1. Al7As3P2S3 (space group Pmc21, no. 26): DFT-HSE06 calculated band gap 2.83 eV
2. PrNdF6 (space group Pmc21, no. 26): DFT-HSE06 (remark: 4f levels left out) calculated band gap 9.99 eV
3. HfAsN (space group Cmcm): DFT-HSE06 calculated band gap 0.00 eV
4. Ac2ScGaO6 (space group P21/c, no. 14): DFT-HSE06 calculated band gap 5.71 eV
5. V2Se9 (space group C2/c): r2SCAN+rVV10 calculated band gap 0.89 eV
6. AlNbCl8 (space group C2/c): r2SCAN+rVV10 calculated band gap 2.62 eV
7. SiAs2Te4 (space group P42/m): DFT-HSE06 calculated band gap 1.12 eV
8. Ca4Ag4Bi4Ge4(OH)3Se14Cl (space group P-1, no. 2): DFT-HSE06 calculated band gap 1.18 eV
9. Ag2MgSiTe4 (space group I-4): HSE06 with spin-orbit coupling calculated band gap 1.56 eV
10. Zn4Ga3Al5O16 (space group R32, no. 155): DFT-HSE06 calculated band gap 5.28 eV
11. Ba2MgMoO6 (space group Fm-3m, no. 225): DFT-HSE06 calculated band gap 3.45 eV; vs lab value: band gap 2.7 eV (powder, diffuse reflectance)
12. K2ZnCoO4 (space group Pc, no. 7): DFT-HSE06 calculated band gap 2.96 eV
13. KNaNbSbO6 (space group R3, no. 146): DFT-HSE06 calculated band gap 4.29 eV
14. Bi3Zn2Ta3O14 (space group R-3m, no. 166): DFT-HSE06 calculated band gap 3.63 eV
15. Sc7GaN7 (space group P3m1, no. 156): DFT-r2SCAN calculated band gap 0.00 eV
16. Sc5Zr2Ta3Os10 (space group R3m, no. 160): DFT-r2SCAN calculated band gap 0.00 eV
17. CuMoO4 (space group Cmcm): DFT-HSE06 calculated band gap 3.67 eV
18. YNbO4 (space group I41/amd, no. 141): DFT-r2SCAN calculated band gap 4.60 eV; vs lab value: YNbO4 (monoclinic fergusonite, C2/c): band gap 4.55 eV (powder, UV-vis diffuse reflectance)
19. Sr3LuHfO5N (space group Cc): DFT-HSE06 calculated band gap 3.92 eV
20. Rh2BiSb (space group Amm2): DFT-HSE06 calculated band gap 0.00 eV
21. TiClF3 (space group I41/a, no. 88): DFT-r2SCAN calculated band gap 2.88 eV
22. ordered K0.5Li0.5S2 (space group C2/c, no. 15): DFT-r2SCAN calculated band gap 2.08 eV
23. ZnAl3GeN5 (space group P21, no. 4): DFT-r2SCAN calculated band gap 3.66 eV
24. ZnAlON (space group P3m1, no. 156): DFT-r2SCAN calculated band gap 2.84 eV